PtPbBiO6 (P312, trigonal) by SG4 -> bulk modulus B 83 GPa
solid hydrogen peroxide (HO), +2.4% biaxial strain parallel to (110) by r2SCAN+D3(BJ) -> ΔE vs. the undeformed cell 1.186 meV per atom, average in-plane stress (tensile positive) 0.991 GPa
3R-tungsten disulphide, -1.2% biaxial strain parallel to (0001) by GFN1-xTB (tight binding) (remark: doubtful: it relaxed to a cell whose proportions differ from the given one's by over 8%) -> volume 17 Å³ per atom [measured: unstrained WS2 (R3m): volume 17.74 Å³/atom (diffraction)]
ordered Cd0.2Zn0.8Se0.4Te0.6 (R3m, rhombohedral), uniaxial strain ε = -2% along [1-100] by HSE06 hybrid DFT -> calculated smallest direct gap 1.006 eV, ΔE vs. the undeformed cell 2.128 meV per atom, tension-positive uniaxial stress -1.218 GPa
Hf2WTiSi4 (Pmm2) by DFT-LDA (remark: doubtful: it includes the strain energy of another functional's geometry) -> E_form -0.4 eV atom⁻¹
Ag2Cu (I4/mcm, tetragonal) by DFT (PBEsol) -> volume 15 Å³ per atom
PdZn (C2/m, monoclinic) by DFT (PBEsol) (remark: without LO-TO splitting) -> highest Γ-point phonon frequency 229 cm⁻¹
ordered Ge0.25Si0.75 (Pmma, orthorhombic) by HSE06 hybrid DFT -> calculated smallest direct gap 1.179 eV
Nd6IrO12 (R-3) by SevenNet-0 (machine-learned potential) -> softest optical mode frequency at q = 0 (negative if unstable) 81.58 cm⁻¹
LaPtNiSi (R3m), on the lattice of LaPtNiAl by DFT (PBEsol) -> calculated energy band gap 0.0 eV
Ti5WSb2 (P-4m2) by HSE06 hybrid DFT -> calculated energy band gap 0.0 eV
WAl3 (Pm-3m, cubic), keeping the TiAl3 lattice by vdW-DF3-opt2 -> DOS near EF (about ±0.2 eV) 0.794 states/eV per atom, average vF 4.026 10⁵ m/s
LiAgZnIn (F-43m, cubic) by HSE06 hybrid DFT -> volume 17 Å³ per atom
MgThI6 (P-31m, trigonal) by rVV10 -> bulk modulus B 13 GPa
Sc2AlGa (Fm-3m) by HSE06 hybrid DFT -> DOS near EF (about ±0.2 eV) 0.326 states/eV per atom, average vF 4.586 10⁵ m/s, arithmetic mean of the Voigt and Reuss shear moduli 41.98 GPa, VRH Young's modulus 107.1 GPa, second-order elastic constant C11 96.72 GPa, second-order elastic constant C12 70.68 GPa
Ti2WGe2Si4 (C222, orthorhombic) by HSE06 hybrid DFT -> DOS near EF (about ±0.2 eV) 0.222 states/eV per atom
CaCu2SiAs (I4mm) by PET-OMat-S (machine-learned potential) -> bulk modulus B 84 GPa
Ni2Co3 (R-3m) by rev-vdW-DF2 -> DOS near EF (about ±0.2 eV) 1.049 states/eV per atom, spin polarization ratio near the Fermi energy -70.35 %, largest on-site spin moment 1.633 Bohr magnetons
BaCoSiO6 (P312, trigonal) by HSE06 hybrid DFT (remark: not the ground state) -> total magnetic moment per atom 0.3 μB per atom
SiSbH (P3m1) by rev-vdW-DF2 -> volume 23 Å³ per atom
HfZr2AlC4 (Pmmm, orthorhombic) by DFT-LDA (remark: doubtful: it includes the strain energy of another functional's geometry) -> E_form -0.5 eV atom⁻¹
ordered Mg0.5Hg0.5Se0.5Te0.5 (R3m, rhombohedral) by r2SCAN meta-GGA (remark: doubtful) -> lattice thermal conductivity κL along c at room temperature 1.342 W m⁻¹ K⁻¹
ordered Hf0.5Zr0.5VGe (I4mm, tetragonal) by mBEEF -> E_form -0.7 eV atom⁻¹
MgCu2GeTe4 (I-42m, tetragonal) by optPBE-vdW -> volume 30 Å³ per atom
NbSiAs (P4/nmm, tetragonal), -1% biaxial strain parallel to (110) by HSE06 hybrid DFT -> DOS near EF (about ±0.2 eV) 0.177 states/eV per atom, ΔE vs. the undeformed cell 4.373 meV per atom, average in-plane stress (tensile positive) -4.539 GPa
ordered LaCuGe0.5Sn0.5 (P-6m2, hexagonal) by r2SCAN meta-GGA -> DOS near EF (about ±0.2 eV) 0.406 states/eV per atom, direction-averaged Drude plasma frequency 2.021 eV, in-plane Drude plasma frequency 2.406 eV, intraband plasma energy for polarisation parallel to the c axis 0.826 eV, product of resistivity and electron mean free path, averaged over directions 58.38 10⁻¹⁶ Ω m², ρλ perpendicular to the c-axis 43.30 10⁻¹⁶ Ω m²
K2HfCl2I4 (C2/m, monoclinic), uniaxial strain ε = +1.2% along [001] by GW (G₀W₀@r2SCAN) -> calculated energy band gap 4.4 eV
AgSbSe3 (Cmcm) by PET-OMat-S (machine-learned potential) -> volume 26 Å³ per atom
Ge7C (Amm2), -1.6% biaxial strain in the (001) plane by DFT (PBEsol) -> softest optical mode frequency at q = 0 (negative if unstable) 47.78 cm⁻¹
SrHfPd2 (P4/mmm, tetragonal) by DFT (PBEsol) -> bulk modulus B 84 GPa
Fe2Pd4CuPt (Cmmm, orthorhombic) by DFT (PBEsol) -> E_form -0.1 eV atom⁻¹
Mg2Zr2Li (I4/mmm, tetragonal) by HSE06 hybrid DFT (remark: doubtful: it relaxed to a cell whose proportions differ from the given one's by over 8%) -> DOS near EF (about ±0.2 eV) 0.603 states/eV per atom, arithmetic mean of the Voigt and Reuss shear moduli 37.55 GPa, VRH Young's modulus 92.74 GPa, second-order elastic constant C11 97.13 GPa, second-order elastic constant C12 41.28 GPa, second-order elastic constant C13 43.91 GPa